Q: What does r²SCAN give for Sc4Zr2Pd5Pt (C2/m)?
A: The density of states within about 0.4 eV of the Fermi level is 0.531 states/eV per atom and the highest zone-centre vibration of the computed cell is 226.7 cm⁻¹.

Task: estimate the MACE-MPA-0 (machine-learned potential) result for the Co-Cu-Al compound Co3CuAl2 (P4mm, tetragonal).
Answer: elastic constant C44 122.5 GPa, Poisson's ratio (Hill average) 0.303, longitudinal speed of sound in a polycrystal 5.974 km/s, transverse speed of sound in a polycrystal 3.173 km/s and elastic Debye temperature 465.0 K

Task: estimate the r2SCAN+D3(BJ)-ATM result for the scandium aluminum fluoride Sc2AlF9 (P-3m1, trigonal) ((0001) in-plane biaxial strain of -0.8%).
Answer: energy relative to the unstrained cell 0.694 meV/atom and mean in-plane stress, positive in tension -0.952 GPa

Task: estimate the GGA-PBEsol result for ZrAgSn (I4mm) (on the lattice of ZrAgAl).
Answer: density of states within about 0.2 eV of the Fermi level 0.526 states/eV per atom, mean Fermi velocity 4.766 10⁵ m/s, Drude plasma energy (mean over directions) 4.647 eV, Drude plasma energy (in the basal plane) 5.212 eV, Drude plasma energy (along c) 3.237 eV and resistivity times mean free path, ρλ (mean over directions) 12.77 10⁻¹⁶ Ω m²

Task: estimate the r2SCAN+D3(BJ)-ATM result for Po3TeCl4 (Cm).
Answer: electron effective mass 0.26 m_e

Q: What does r²SCAN give for Cu2ZnGeS3Te (Cm) (+1.5% shear strain between [001] and [010])?
A: The lowest optical phonon at the zone centre (negative if imaginary) is 71.79 cm⁻¹.

Task: estimate the GGA-PBEsol result for scheelite YNbO4 (-1.5% strain applied along the [001] axis).
Answer: lowest optical phonon at the zone centre (negative if imaginary) 107.7 cm⁻¹, mean electronic relative permittivity 4.903, long-wavelength refractive index (mean over directions) 2.214 and birefringence (extraordinary less ordinary index) -0.072

Task: estimate the MACE-MPA-0+D3(BJ) (machine-learned potential) result for davemaoite (CaSiO3) (Pm-3m, cubic) (+2% uniaxial deformation along [001], cell otherwise fixed).
Answer: lowest optical phonon at the zone centre (negative if imaginary) 211.2 cm⁻¹

Task: estimate the DSH result for Ti2SnGeO8 (Cmmm, orthorhombic) (at the lattice parameters of Hf2SnGeO8).
Answer: theoretical smallest direct gap 3.541 eV

Q: What does HISS give for Au2HgGeTeSSe2 (P1) (remark: doubtful: it relaxed to a cell whose proportions differ from the given one's by over 8%)?
A: The theoretical band gap is 1.90 eV.

Q: What does r2SCAN+D3(BJ) give for Si2Sb2TeSe5 (P1, triclinic) (at 3 gigapascals)?
A: The theoretical smallest direct gap is 0.595 eV.

Q: What does PET-MAD-S 1.6+D3(BJ) (machine-learned potential) give for KMg4Sb3 (P4/mmm)?
A: The elastic constant C44 is 5.84 GPa and the Poisson's ratio (Hill average) is 0.265.

Q: What does B1WC give for SiC (P42/mnm)?
A: The theoretical smallest direct gap is 3.875 eV.
In the lab, SiC (cubic, F-43m) shows a smallest direct gap of 6.0 eV (300 K).

Q: What does r²SCAN give for KTaO3 (Pm-3m) (+1% uniaxial strain along [111]) (remark: without LO-TO splitting)?
A: The highest zone-center phonon is 533 cm-1.
In the lab, unstrained KTaO3 (Pm-3m) shows a highest zone-centre phonon of 543 cm⁻¹ (powder, 300 K, infrared reflectivity).

Q: What does PET-OMAD-S (machine-learned potential) give for the Hf-Nb compound HfNb4 (R-3m, rhombohedral) (at the lattice parameters of TiNb4)?
A: The lowest optical phonon at the zone centre (negative if imaginary) is 108.4 cm⁻¹.

Task: estimate the HSE result for NbMo2 (Cmcm).
Answer: volume 16.1 Å³/atom

Task: estimate the SCAN result for the gold aluminum sulfide AuAlS2 (C2/c, monoclinic) (remark: doubtful: it includes the strain energy of another functional's geometry).
Answer: formation energy -0.85 eV/atom

Task: estimate the AM05 result for W3S8O (Cmmm, orthorhombic) (at 6 gigapascals).
Answer: density of states within about 0.4 eV of the Fermi level 0.540 states/eV per atom

Q: What does HSE give for Li2MgZn (Fm-3m)?
A: The formation energy is -0.09 eV/atom.

Q: What does PET-OMAD-S+D3(BJ) (machine-learned potential) give for In2GaAlAsSb3 (Cm, monoclinic)?
A: The longitudinal speed of sound in a polycrystal is 3.875 km/s, the transverse speed of sound in a polycrystal is 2.029 km/s and the elastic Debye temperature is 220.3 K.

Q: What does GGA-PBEsol give for Ag2HfCl2Br4 (C2/m, monoclinic)?
A: The lowest optical phonon at the zone centre (negative if imaginary) is 27.79 cm⁻¹, the mean electronic relative permittivity is 4.566 and the long-wavelength refractive index (mean over directions) is 2.137.

Task: estimate the r2SCAN+rVV10 result for Au3C (R-3m).
Answer: volume 19.0 Å³/atom

Task: estimate the r²SCAN result for CaWO4 (P2/c) (+1.6% biaxial strain in the (100) plane, other dimensions held).
Answer: lowest optical phonon at the zone centre (negative if imaginary) 66.44 cm⁻¹, mean electronic relative permittivity 3.853 and long-wavelength refractive index (mean over directions) 1.963
In experiments on unstrained CaWO4 (scheelite, I41/a), the electronic permittivity is 3.75 (along c). In experiments on unstrained CaWO4 (tetragonal, I41/a), the refractive index is 1.92 (anisotropic).

Task: estimate the r²SCAN result for Mg2Zn2STeSe2 (Pmm2).
Answer: mean distance from Se to its 4 nearest neighbours 2.527 Å

Task: estimate the MS-PBEl result for C54 TiGe2 ((100) in-plane biaxial strain of +2%).
Answer: density of states within about 0.2 eV of the Fermi level 0.382 states/eV per atom, energy relative to the unstrained cell 11.28 meV/atom and mean in-plane stress, positive in tension 5.241 GPa

Task: estimate the r²SCAN result for the Ni-In compound Ni2In3 (P-3m1, trigonal) (-0.8% strain applied along the [11-20] axis).
Answer: lattice constant a 4.376 Å, lattice constant c 5.317 Å, density 8.745 g/cm³, mean distance to the nearest neighbour 2.628 Å, shortest distance from Ni to its first shell of neighbours 2.626 Å and longest distance from Ni to its first shell of neighbours 2.958 Å
When unstrained Ni2In3 (δ', D5_13, P-3m1) is measured, a = 4.387, c = 5.295 Å.

Task: estimate the r²SCAN result for ordered In0.5Ga0.5Sb (P2/m, monoclinic) (at the lattice parameters of InAuSb2) (remark: doubtful).
Answer: mean Fermi velocity 8.777 10⁵ m/s

Q: What does r2SCAN-L give for delafossite AgInO2 ((11-20) in-plane biaxial strain of -1.6%)?
A: The energy relative to the unstrained cell is 6.883 meV/atom and the mean in-plane stress, positive in tension is -4.128 GPa.

Task: estimate the GGA-PBEsol result for the aluminum gallium germanide AlGa2Ge (P4/mmm, tetragonal).
Answer: volume 17.5 Å³/atom

Task: estimate the PET-OMAD-S (machine-learned potential) result for the rubidium potassium cadmium antimonide RbKCd2Sb2 (P-3m1, trigonal).
Answer: lowest optical phonon at the zone centre (negative if imaginary) 32.90 cm⁻¹

Task: estimate the GGA-PBEsol result for Ca2GeO4 (Pbam) (on the lattice of Ca2SnO4).
Answer: lowest optical phonon at the zone centre (negative if imaginary) -141.5 cm⁻¹, mean electronic relative permittivity 4.119 and long-wavelength refractive index (mean over directions) 2.030

Q: What does r²SCAN give for rock-salt LaO ((001) in-plane biaxial strain of -3%)?
A: The density is 7.883 g/cm³, the mean distance to the nearest neighbour is 2.497 Å, the shortest distance from O to its first shell of neighbours is 2.497 Å, the longest distance from O to its first shell of neighbours is 2.616 Å and the strain normal to the (001) plane is 1.633 %.